* orthorhombic Au3GaTe2Se2 (Fmm2), 1/1 SL: OFR2 (remark: doubtful: it includes the strain energy of another functional's geometry) formation energy -0.10 eV per atom
* Mo2RhCu5 (Amm2): HSE06 (remark: doubtful: it includes the strain energy of another functional's geometry) formation energy 0.34 eV per atom
* orthorhombic BaSrCaSnO (Pmmm), 1/1 SL: LDA (remark: doubtful: it includes the strain energy of another functional's geometry) formation energy -1.74 eV per atom
* monoclinic HfZrTi2Te8 (hafnium zirconium titanium telluride) (P2_1/m), 2/2 SL: rev-vdW-DF2 formation energy -0.78 eV per atom
* orthorhombic NbMoAs2 (niobium molybdenum arsenide) (Imm2), 1/1 SL: PET-MAD-S 1.6 (machine-learned potential) formation energy -0.52 eV per atom
* tetragonal Ta4VWMn2 intermetallic (P4/mmm), 1/1 SL: optB88-vdW (remark: doubtful: it includes the strain energy of another functional's geometry) formation energy -0.14 eV per atom
* orthorhombic Y2PtAl intermetallic (Amm2): PET-OMat-S (machine-learned potential) (remark: doubtful: it relaxed to a cell whose proportions differ from the given one's by over 8%) formation energy -0.85 eV per atom
* Pd3AuIn (C2/c): LDA (remark: doubtful: it includes the strain energy of another functional's geometry) formation energy -0.34 eV per atom
* cubic FeCo2Al intermetallic (Fm-3m): r2SCAN formation energy -0.42 eV per atom; vs lab value: FeCo2Al (alloy, Pm-3m): formation enthalpy = -90 kJ/mol (298 K, high-temperature direct synthesis calorimetry)
* rhombohedral NbWB4 (niobium tungsten boride) (R-3m), 2/2 SL: MACE-MPA-0 (machine-learned potential) formation energy -0.49 eV per atom
* trigonal Sr3Pb3N2Bi2 (P-3m1), 2/2 SL: PET-OMAD-S (machine-learned potential) formation energy -0.38 eV per atom
* rhombohedral Ca4CdSnPb intermetallic (R3m), 1/1 SL: PBEsol formation energy -0.57 eV per atom